formula, space group, case, functional, calculated energy band gap [eV], measured
MgCu2VO4, P-6m2, -1.5% biaxial strain in the (0001) plane, r2SCAN meta-GGA, 0.0, -
Mo2Se3Te, P3m1, P3m1 order with 24% unlike pairs, HSE06 hybrid DFT, 1.0, "Mo2Se3Te (alloy, P63/mmc): optical gap 1.42 eV (1 layer, photoluminescence peak)"
CdZnF4, -, "sheet, +2.4% uniaxial strain along a shortest lattice vector", PBE+SOC, 4.0, -
HfMoS4, P-6m2, "-1.5% biaxial strain in the (0001) plane, other dimensions held", LDA+SOC, 0.0, -
ordered GaP₀.₅As₀.₅, P3m1, -, PBE+D4, 1.0, "GaP0.5As0.5 (alloy, F-43m): band gap 2.05 eV"
boron nitride, P6₃/mmc, -, HSE06@PBE, 4.9, "band gap 6.4 eV (hexagonal, approximate)"
BaPbSn₂O₆ (barium lead tin oxide), Amm2, +0.5% biaxial strain parallel to (001), DFT (PBE), 1.0, -
TiMo3N4, P-6m2, -1.6% uniaxial strain along [11-20], DFT (PBEsol), 0.0, -
As₂In₃P, P3m1, -, HSE06 hybrid DFT, 0.5, "As2In3P (alloy, F-43m): band gap 0.7 eV (0 K, transmission edge and photoluminescence)"
GePd₂Pt₄Si₂, Immm, uniaxially strained by +3% along [010], DFT (PBEsol), 0.0, -
GaBN2, Pmm2, at 4.5 GPa, GW (G₀W₀@PBE), 3.5, -
Cs₂InScBr₆ (cesium indium scandium bromide), Fm3̄m, -, HSE06 hybrid DFT, 3.0, -